First-principles data

BaHgPb (C2/m), +4.5% biaxial strain in the (001) plane by r2SCAN meta-GGA => cell volume per atom 35.7 Å³ per atom
V3Cu3Sn2 (P-6m2) by MACE-MPA-0 (machine-learned potential) => Voigt–Reuss–Hill shear modulus 43.83 GPa, isotropic Young's modulus in the Voigt–Reuss–Hill (VRH) scheme 116.2 GPa, C11 170.3 GPa, C12 96.41 GPa, C13 66.20 GPa, C33 202.9 GPa
ordered Ge0.25Si0.75C (P3m1, trigonal) by DFT (PBEsol) => static dielectric constant ε_0 10.7
ordered Pb3Cd0.5Zn0.5Se4 (P2/m, monoclinic) by DFT (PBE) => cell volume per atom 28.1 Å³ per atom
GaH2F (P4/mmm, tetragonal) by AM05 => cell volume per atom 11.5 Å³ per atom
alpha-gallium nitride, (0001)-plane biaxial strain: -0.75% by vdW-DF2 => cell volume per atom 12.4 Å³ per atom [experiment: unstrained GaN (P63mc): volume = 11.52 Å³/atom (diffraction)]
Co3Ni4Cu3 (P3m1), -3% biaxial strain in the (0001) plane by DFT (PBEsol) => a 2.393 Å, cell length c 20.61 Å, density ρ 9.784 g/cc, mean NN distance 2.393 Å, shortest bond length from Co to its first coordination sphere 2.393 Å, first-shell Co bond distance (max.) 2.536 Å
ordered Sc0.25Ga0.75N (Pm-3m, cubic), (110)-plane biaxial strain: +1.5% by GFN1-xTB (tight binding) (remark: without LO-TO splitting) => highest-frequency Γ mode without LO–TO splitting 398 1/cm